First-principles data

Formula  Space group  Case  Method  Remark  Result  observed
Mg2SnSiN4  I-4  (100) surface, 11.8 Å film  HSE06@PBE  -  ionisation energy 5.8 eV  -
Pd  Fd-3m, #227  -  r2SCAN meta-GGA  -  volume 16 Å3/atom  Pd (Fm-3m): volume = 14.75 Å³/atom (diffraction)
SiGe  Pnma  (100) surface, 13.1 Å film, hydrogen-capped  DFT (PBE)  -  ionisation energy 4.4 eV  -
Ge2SSe  P21/m, #11  nanosheet, 2-layer-thick film  DFT-LDA  -  ionisation energy 4.6 eV  Ge2SSe (alloy, Pnma): ionisation energy = 5.6 eV (XPS)
CaSn  Cmcm, #63  (010) facet, 11.3-Å-thick slab  DFT-LDA  -  mean NN distance 3.041 Å; slab thickness d between the centres of the outermost atoms 8.433 Å; shortest interatomic distance 2.901 Å  -
NbW2MoSe8  Pmm2, #25  Sb at the W position (site 2 of 2), substitution level 1/4  r2SCAN+rVV10  doubtful: it includes the strain energy of another functional's geometry  substitutional energy 3.5 eV  -
Ba2CaHfZr2O9  Amm2, #38  -  DFT (PBE)  doubtful: the cell and its end members may not have kept one structure  excess enthalpy over a mechanical mixture of Amm2 Ba2CaHf3O9 and Amm2 Ba2CaZr3O9 -0.437 meV/atom  -
Sn4GeSi3  R3m, #160  B at the Si position (next to 3 Ge and 1 Si), +1% biaxial strain in the (0001) plane, 1/12 doping  r2SCAN meta-GGA  -  near-Fermi-level density of states (DOS, window half-width ≈ 0.4 eV) 0.133 states/eV per atom  -
NiCuAl2  P4/mmm, #123  (110) facet, 6.1-Å-thick slab  DFT (PBEsol)  -  work function Φ 4.7 eV  -
Sn2CGe  P-4m2, #115  neutral Sn interstitial, 32-atom supercell, referenced to the pure elements  r2SCAN meta-GGA  -  formation energy 2.7 eV  -
In2Ga2As3Sb  R3m, #160  -  MACE-MPA-0 (machine-learned potential)  -  enthalpy of formation -0.2 eV/atom  -
YbC6  P63/mmc, #194  neutral Yb vacancy, calculated in a cell of 56 atoms  r2SCAN meta-GGA  -  near-Fermi-level density of states (DOS, window half-width ≈ 0.4 eV) 0.292 states/eV per atom  -
Sr2HfSiO6  Fm-3m, #225  -  r2SCAN+D3(BJ)  doubtful: it includes the strain energy of another functional's geometry  enthalpy of formation -3.4 eV/atom  -
Ta2NbN3  Imm2, #44  (010) facet, 13.5-Å-thick slab  PW91  -  calculated E_gap 0.0 eV  -
Pb3CdS4  R-3m, #166  -  PET-OMat-S (machine-learned potential)  -  VRH shear modulus G 19.84 GPa; E_Hill 53.18 GPa; single-crystal elastic constant C11 76.46 GPa; single-crystal elastic constant C12 45.53 GPa; single-crystal elastic constant C13 43.41 GPa; single-crystal elastic constant C33 82.89 GPa  -
Nb2WCrN2  P4mm, #99  neutral Nb vacancy (site 2 of 2), calculated in a cell of 24 atoms  DFT (PBE)  -  near-Fermi-level density of states (DOS, window half-width ≈ 0.4 eV) 0.456 states/eV per atom  -
Al6P2SbAs3  Cm, #8  -  r2SCAN meta-GGA  -  enthalpy of formation -0.6 eV/atom  -
InAlO3  R3m, #160  N at the O position (site 1 of 3), 4.76% N substitution  PBE+D3(BJ)  -  net spin magnetisation per cell 1 Bohr magnetons; largest local magnetic moment (spin contribution) 0.328 Bohr magnetons  -
Ti2HfCN2  P-3m1  neutral Ti vacancy, 24-atom cell, from the pure elements  DFT (PBE)  doubtful: it includes the strain energy of another functional's geometry  formation energy 4.7 eV  -
gamma-Ge3N4  Fd-3m  Ga substituting for Ge (4-fold site), 1 in 12  DFT (PBEsol)  doubtful: the moment doesn't fit the electron count, so bands are partly filled on this k-mesh  net spin magnetisation per cell 0.776 Bohr magnetons; largest local magnetic moment (spin contribution) 0.034 Bohr magnetons  -
Ru2CuAg  P2/m, #10  -  DFT (PBEsol)  -  volume 14 Å3/atom  -
TiMoS2Se2  P-6m2  Sb substituting for Ti, 1 in 4  PBE+D3(BJ)  -  near-Fermi-level density of states (DOS, window half-width ≈ 0.4 eV) 0.316 states/eV per atom  -
Ru2N  R-3m, #166  (11-20) facet, 4.1-Å-thick slab  DFT (PBEsol)  -  mean NN distance 1.852 Å; slab thickness d between the centres of the outermost atoms 4.043 Å; shortest interatomic distance 1.818 Å  -
MnS2  Pa-3  -  DFT (PBEsol)  -  unit-cell edge length a 5.437 Å; density ρ 4.920 g/cc; mean NN distance 2.255 Å; shortest interatomic distance 2.250 Å  MnS2 (hauerite, Pa-3): density = 3.46 g/cm³ (from specific gravity)
WMo3O12  Cm  sheet, 2 layers  rev-vdW-DF2  -  electron band mass 0.56 m₀  -
L12 AlCu3  -  (111) facet, 4.3-Å-thick slab  DFT (PBEsol)  doubtful  work function Φ 4.7 eV  -
SnSiGe2O8  Imm2, #44  -  DFT (PBE)  doubtful: it includes the strain energy of another functional's geometry  enthalpy of formation -1.8 eV/atom  -
KLaHf2O6  Imm2, #44  (100) facet, 8.8-Å-thick slab  DFT (PBEsol)  doubtful: the cells may differ in a second way, such as a distortion that only some of them made, so their differences needn't come from the stated change  electron affinity χ 2.4 eV  -
InGaSb2  Cm, #8  (010) facet, 11.4-Å-thick slab  DFT (PBEsol)  doubtful  near-Fermi-level density of states (DOS, window half-width ≈ 0.2 eV) 0.434 states/eV per atom  -
monoclinic HfO2  P21/c  (001) surface, 7.8 Å film  optB88-vdW  -  ionisation energy 7.5 eV  -
Si  -  -  MACE-MPA-0 (machine-learned potential)  -  volume 20 Å3/atom  volume = 20.02 Å³/atom (diffraction)
KCdCl3  Pnma, #62  (010) facet, 4.1-Å-thick slab  DFT (PBE)  -  ionisation energy 7.6 eV  -